BaFeNO (No. 24) was studied in r2SCAN+rVV10, where its cell volume per atom equals 15.8 Å3/atom.
Within r2SCAN, CrH2V (No. 12) is found to have a cell volume per atom of 8.2 Å3/atom.
Na3TeF (Pm-3m) was studied in PBE, where its cell volume per atom equals 21.2 Å3/atom.
Within r2SCAN, FNiOTl7 (No. 164) is found to have a cell volume per atom of 24.2 Å3/atom.
Within r2SCAN+U+rVV10, FeF2 (P-3m1) is found to have a cell volume per atom of 11.9 Å3/atom. When FeF2 (P42/mnm) is measured, the volume is 12.17 Å³/atom (diffraction).
SbSc2 (No. 129) was studied in PBE, where its cell volume per atom equals 23.4 Å3/atom. Measurements on SbSc2 (P4/nmm) find a volume of 23.09 Å³/atom (293 K, diffraction).
Within r2SCAN, F3Li3O3W (No. 8) is found to have a cell volume per atom of 10.9 Å3/atom.
CaBe2N2 (P4/mbm) was studied in r2SCAN, where its cell volume per atom equals 10.8 Å3/atom. In the lab, CaBe2N2 (I4/mcm) shows a volume of 10.64 Å³/atom (diffraction).
Within PBE, sodium cuprate(III) (No. 123) is found to have a cell volume per atom of 11.9 Å3/atom. Experimentally, NaCuO2 (C2/m) has a volume of 11.45 Å³/atom (diffraction).
Fe4KNaO7 (No. 186) was studied in r2SCAN, where its cell volume per atom equals 13.8 Å3/atom.
BaCu2Se2 (No. 62) was studied in r2SCAN+rVV10, where its cell volume per atom equals 21.3 Å3/atom. In experiments on it, the volume is 21.75 Å³/atom (diffraction).
Within PBEsol, OZr3 (No. 182) is found to have a cell volume per atom of 17.4 Å3/atom. Experimentally, OZr3 (R-3c) has a volume of 17.83 Å³/atom (diffraction).
HfNbCr4 (F-43m) was studied in r2SCAN, where its cell volume per atom equals 14.2 Å3/atom.
Within PBE, AsCl2Th2 (No. 166) is found to have a cell volume per atom of 31.2 Å3/atom.
chromium(II,III) oxide (No. 141) was studied in r2SCAN, where its cell volume per atom equals 10.3 Å3/atom.
bismuth vanadate (No. 40) was studied in PBE, where its cell volume per atom equals 16.2 Å3/atom. Measurements on BiVO4 (Pbcn) find a volume of 13.44 Å³/atom (diffraction).
Within r2SCAN, CsF6GeK (No. 186) is found to have a cell volume per atom of 17.0 Å3/atom.
Within r2SCAN, AgCsF6Fe (No. 15) is found to have a cell volume per atom of 17.1 Å3/atom. Measurements on AgCsF6Fe (Pnma) find a volume of 16.27 Å³/atom (diffraction).
Cs2H3In (No. 164) was studied in HSEsol, where its cell volume per atom equals 27.5 Å3/atom.
AgS6V3 (No. 157) was studied in r2SCAN, where its cell volume per atom equals 20.1 Å3/atom.
CdIr3S5Sb3 (No. 146) was studied in r2SCAN+rVV10, where its cell volume per atom equals 19.1 Å3/atom.
Within PBE, ThOS (P4/nmm) is found to have a cell volume per atom of 17.9 Å3/atom. As measured, ThOS (P4/nmm) has a volume of 17.62 Å³/atom (100 K, diffraction).
zinc indium sulfide (No. 20) (spin polarisation off) was studied in r2SCAN+rVV10, where its cell volume per atom equals 24.1 Å3/atom. When ZnIn2S4 (R3m) is measured, the volume is 22.90 Å³/atom (diffraction).
CsPO3 (C2221) was studied in r2SCAN, where its cell volume per atom equals 19.3 Å3/atom.